## Mn4SnBi3 [P6_3/mmc]
r²SCAN+rVV10 results
max. atomic moment: 4.03 Bohr magnetons
Js: 0.95 T
abs(P(EF)): 20 %
E(lowest non-FM order) − E(FM): 94 meV per magnetic atom

## Rb3Y6Ni4Bi5Se2 [R3m]
DFT (r2SCAN) results
ρ_calc: 5.95 g cm⁻³
energy above the lowest-energy combination of other phases: 74 meV/atom
cohesive energy: 4.05 eV per atom
density of states at the Fermi energy: 0.17 per eV per atom

## CdIn10GeTe13Se5 [P1], interstitial Ag
r²SCAN+rVV10 results
remark: may include the filling of a band
single-atom silver binding energy in the host: 0.01 eV

## BiMo2O7F [P-1]
r²SCAN+rVV10 results
K0: 52 GPa

## Ba3C11O2 [C2/m]
DFT (r2SCAN) results
heat of formation: -0.7 eV per atom

## MoTeSe [Pnnm]
r²SCAN+rVV10 results
net magnetic moment μ: 0.0 μB/atom

## CeNi3(10-10) surface [P6_3/mmc], spin polarization neglected
r²SCAN+rVV10 results
surface formation energy: 1.8 J m⁻²

## Ca4YSbTe4 [I4/m]
r²SCAN+rVV10 results
net magnetic moment μ: 0.0 μB/atom

## ScCo4Bi [F-43m]
DFT (r2SCAN) results
volume per atom: 14 Å^3/atom

## BaRh2Zn2 [I4/mmm]
DFT (r2SCAN) results
shear modulus μ: 32 GPa
Young's modulus: 86 GPa

## GdAg14Cd6InSn6Te14Se14 [P1]
r²SCAN+rVV10 results
shear modulus μ: 12 GPa
Young's modulus: 33 GPa

## Ni15VSi8O32 [Cm]
r²SCAN+U results
K0: 161 GPa

## MnP-type tungsten phosphide(101) surface [Pnma]
RPBE results
RPBE adsorption energy of H: -0.78 eV

## Gd4IrTe3 [I-43m]
r²SCAN+rVV10 results
ρ_calc: 8.61 g cm⁻³
energy above the lowest-energy combination of other phases: -2 meV/atom
cohesive energy: 5.48 eV per atom
density of states at the Fermi energy: 0.20 per eV per atom

## CdSnAs2 (cadmium tin arsenide) [R3m]
r²SCAN+rVV10 results
K0: 55 GPa

## Rb2GeBr4 [Pnma]
DFT (r2SCAN) results
stabilization energy due to electron self-trapping: 1.36 eV
electron polaron level depth (E_CBM − ε_pol): 2.85 eV

## YPt2Sn [P6_3/mmc]
DFT (r2SCAN) results
volume per atom: 20 Å^3/atom

## Zr2Mn3Ge [R-3m]
DFT (r2SCAN) results
net magnetic moment μ: 0.3 μB/atom

## SrSn2Bi(02-21) surface [R-3m]
r²SCAN+rVV10 results
surface formation energy: 0.6 J m⁻²

## Y4O3N2 [Cmcm]
DFT (r2SCAN) results
net magnetic moment μ: 0.0 μB/atom

## SrNd2Os3Si9(30-1) surface [Cm]
DFT (r2SCAN) results
surface formation energy: 1.4 J m⁻²

## YAP (yttrium orthoaluminate), interstitial H atom (H_i)
DFT (r2SCAN) results
single-atom hydrogen binding energy in the host: -3.48 eV
excess volume of the cell with one added H atom over the pristine cell: 3.4 Å^3
change in total magnetization of the cell upon insertion of one H atom: 1 Bohr magnetons

## Nb2O5 (niobium pentoxide) [P6_4]
DFT (r2SCAN) results
volume per atom: 16 Å^3/atom
measured: Nb2O5 (C2/c): volume = 11.91 Å³/atom (diffraction)

## Ba4Lu3HO7I2 [P21]
DFT (r2SCAN) results
ρ_calc: 6.74 g cm⁻³
cohesive energy: 5.66 eV per atom

## Li2MgGa4Se8 [P-4]
r²SCAN+rVV10 results
heat of formation: -1.0 eV per atom

## Na2InGaTe4 [I-42m]
r²SCAN+rVV10 results
heat of formation: -0.7 eV per atom

## Fe2Ag3B [P-3m1]
DFT (r2SCAN) results
calculated energy gap: 0.0 eV

## Sr2CoCrO8 [P-1]
DFT (r2SCAN) results
max. atomic moment: 0.47 Bohr magnetons
Js: 0.07 T
E(lowest non-FM order) − E(FM): 99.6 meV per magnetic atom

## Sc2Te3 (scandium(III) telluride) [R-3m], temperature: 1200
PET-MAD corrected by r²SCAN, by classical dynamics results
average coefficient of linear thermal expansion between 300 K and 1200 K from MD simulations using a DFT-corrected machine-learning potential: 18.2 ×10⁻⁶ K⁻¹

## Li2SnTe3 [C2/m]
r²SCAN+rVV10 results
net magnetic moment μ: 0.0 μB/atom

## Cu2GeS3 (copper germanium sulfide) [Cmc2_1]
the study of doping limits (r²SCAN, against HSE06's band edges) results
n-type doping limit below the CBM: 0.03 eV

## Ba5(BO3)3Br [C222_1]
an estimate of Ce³⁺'s light (r²SCAN+U ΔSCF and a learned potential's force constants, scaled to measurement) results
estimated Ce³⁺ 5d–4f photoluminescence (PL) energy: 2.95 eV